Computed values

When the neutral point defect Sb_Al (site 2 of 2) in InAl₃Sb₄ [Amm2] (32-atom host supercell) is calculated with DFT-PBEsol, the calculated HOMO-LUMO energy gap ΔEHL is 0.062 eV. We ran HSE06@PBE on GaAlO₃ [Cm] and found that its calculated energy band gap is 4.97 eV. Experiment gives GaAlO3 (alloy, R-3c) a band gap of 6.45 eV (film, XPS energy-loss onset). We ran PET-OMat-S (machine-learned potential) on Ga₂AlBN₂P₂ [Pm] and found that its volume is 13.8 Å3/atom. We ran HSE06@PBE on pyrite-type HAlO₂(001) surface (slab thickness = 9.5 Å) and found that its calculated minimum direct energy gap is 6.001 eV. When the neutral point defect V_Al in GaAlN₂ [P3m1] (36-atom host supercell) is calculated with DFT-PBE, the mean outward displacement of first-shell atoms from the defect site is 0.247 Å and the maximum host-atom displacement Δr_max is 0.256 Å. When NiCu₂Al₄(112̄0) surface [R3m] (slab thickness = 4.1 Å) is calculated with r²SCAN+rVV10 (remark: doubtful: it includes the strain energy of another functional's geometry), the specific surface energy is 1.58 J/m^2. We ran MACE-MPA-0 (machine-learned potential) on zircon-type HfSiO₄ and found that its formation enthalpy is -3.37 eV per atom. Experiment gives it a formation enthalpy of -2050.6 kJ/mol (hafnon (zircon structure), 298 K, drop solution calorimetry). When Ag(110) surface (slab thickness = 7.2 Å) is calculated with SCC-DFTB (tight binding), the specific surface energy is 1.27 J/m^2. Measurements on Ag (Fm-3m) find a mean surface energy of 1.14 J/m² (crystal-vapour). When K5NaAu2O2 [I4/mmm] is calculated with DFT-r2SCAN (remark: doubtful: it includes the strain energy of another functional's geometry), the formation energy referenced to the Pm3̄m phases of K₃AuO and Na₃AuO is 3.615 meV atom⁻¹. When the (110) surface of B2 ScAg [Pm-3m] (7.3 Å film) is calculated with MACE-MPA-0 (machine-learned potential), the specific surface energy is 1.08 J/m^2. We ran DFT (LDA) on Mo4S7Se [Cm] and found that its calculated largest gap near EF is 0.682 eV and its calculated HOMO-LUMO energy gap ΔEHL is 0.682 eV. We ran r²SCAN+rVV10 on the neutral point defect Fᵢ in Si₃C₂ [R3̄m] (Si-rich case, periodic cell with 40 atoms) (remark: doubtful: it includes the strain energy of another functional's geometry) and found that its ΔEf is -1.02 eV. When the neutral point defect V_Te (site 3 of 4) in SnGe₃Te₄ [Cm] (supercell size: 32 atoms, reference: pure elements) is calculated with DFT (LDA) (remark: doubtful: it includes the strain energy of another functional's geometry), the ΔEf is 1.80 eV. We ran DFT-PBE on Mg₂SnSiN₄(100) surface [I4̄] (slab thickness = 11.8 Å) and found that its work function φ is 5.33 eV. We ran DFT-PBE on a neutral Zn vacancy in Mg2CdZnO4 [Cm] (32-atom cell, from the pure elements) and found that its ΔEf is 5.54 eV. We ran DFT-PBE on PtCuAl₃(112̄0) surface [P3m1] (slab thickness = 6.4 Å) and found that its density of states N(E) averaged over approximately EF ± 0.2 eV is 0.344 states/eV per atom. We ran DFT-PBE on CrFe3 [Fm-3m] (remark: doubtful) and found that its crystallographic density Dx is 8.050 g/cm^3, its mean NN distance is 2.450 Å, its unit-cell edge length a is 5.658 Å, its average nearest-neighbor distance around Cr (CN = 8) is 2.450 Å and its average nearest-neighbor distance around Fe (CN = 8) is 2.450 Å. When TiTaN₂(101̄0) surface [P3̄m1] (slab thickness = 12.7 Å) is calculated with DFT-PBE, the work function φ is 4.10 eV. We ran DFT-PBEsol on hexagonal Ta₂N [P3̄1m] and found that its unit-cell edge length a is 5.267 Å and its c lattice constant is 4.917 Å. In experiments on Ta2N (P-31m), a = 5.285, c = 4.919 Å. We ran GFN1-xTB (tight binding) on the neutral point defect C_Ge in Si₃CGe₂ [Cm] (30-atom host supercell) and found that its density of states N(E) averaged over approximately EF ± 0.4 eV is 0.056 states/eV per atom. We ran DFT-PBEsol on InAlPAs [R3m] and found that its volume is 24.0 Å3/atom. When Nb3AsP2 [Imm2] is calculated with DFT-PBE, the unit-cell edge length a is 3.401 Å, the b lattice parameter is 10.13 Å, the c lattice constant is 11.54 Å, the crystallographic density Dx is 6.941 g/cm^3, the mean NN distance is 2.549 Å and the shortest interatomic distance is 2.519 Å. We ran DFT-PBE on NiAuSn₂(112̄0) surface [P3̄m1] (slab thickness = 8.4 Å) and found that its mean NN distance is 2.616 Å, its height difference between the highest and lowest nuclei in the film is 6.373 Å and its shortest interatomic distance is 2.573 Å. We ran DFT-r2SCAN on the (111) surface of Mg3Sc [Pm-3m] (7.8 Å film) and found that its density of states N(E) averaged over approximately EF ± 0.2 eV is 0.841 states/eV per atom. We ran DFT-r2SCAN on a neutral N vacancy (site 5 of 5) in Sc3InAlN5 [R3m] (30-atom cell, from the pure elements) (remark: doubtful: it includes the strain energy of another functional's geometry) and found that its ΔEf is 3.97 eV. We ran DFT-PBE on the neutral point defect Mo_Ta in TaMo₂N₃ [Pmm2] (supercell size: 24 atoms, reference: pure elements) and found that its ΔEf is 1.61 eV. When a 2D sheet of MoSTe [R3m] (2-layer-thick film) is calculated with WC (remark: doubtful), the ionisation energy is 3.47 eV. When Fe₂CoNi(010) surface [Cm] (slab thickness = 5.0 Å) is calculated with DFT-PBE, the net magnetization is 2.00 μB per atom. We ran DFT-PBEsol on LiTaO₃(010) surface [Cmcm] (slab thickness = 7.5 Å) and found that its mean NN distance is 1.857 Å, its height difference between the highest and lowest nuclei in the film is 6.036 Å and its shortest interatomic distance is 1.778 Å. When the neutral point defect Hᵢ in Pt₂AgZn [Pmmm] (biaxial ε∥ = +1% on (100) ≡ {100}_tet, 32 atoms/cell) is calculated with DFT-PBEsol, the maximum host-atom displacement Δr_max is 0.073 Å. We ran GLLB-SC on In₂ClBr [Amm2] and found that its calculated minimum direct energy gap is 2.276 eV. We ran DFT-PBE on the point defect Al_Si (3-fold site) in WRuSi [P31m] (1 in every 9 substituted) (remark: doubtful: the average over energy may be far from the value at the Fermi level itself, and can even change the other way) and found that its density of states N(E) averaged over approximately EF ± 0.4 eV is 0.880 states/eV per atom.